DFT results

formula, symmetry, system, theory, remark, highest-frequency Γ mode without LO–TO splitting [cm^-1], experimental value
SrCaCdAsSb, Cmc21, -1% uniaxial strain along [100], DFT-r2SCAN, without LO-TO splitting, 217, -
2H-MoTe2, -, uniaxially strained by +1% along [11-20], r2SCAN+rVV10, without LO-TO splitting, 292, unstrained MoTe2 (P63/mmc): highest zone-centre phonon = 290 cm⁻¹ (micro-Raman)
PtS, P4_2/m, "(001)-plane biaxial strain: +1.5%, cell clamped out of plane", DFT-PBEsol, without LO-TO splitting, 431, -
KAgCaSeS, P-1, -, DFT-r2SCAN, without LO-TO splitting, 340, -
Co2CaSi2, I4/mmm, uniaxially strained by +2% along [110], DFT-PBEsol, without LO-TO splitting, 395, -
In4NAs2Bi, R3m, -, DFT-r2SCAN, without LO-TO splitting, 512, -
Y2Ni2Sn, Immm, -, MACE-MPA-0 (machine-learned potential), without LO-TO splitting, 207, -
PtV7, Im-3m, -, DFT-PBEsol, without LO-TO splitting, 310, -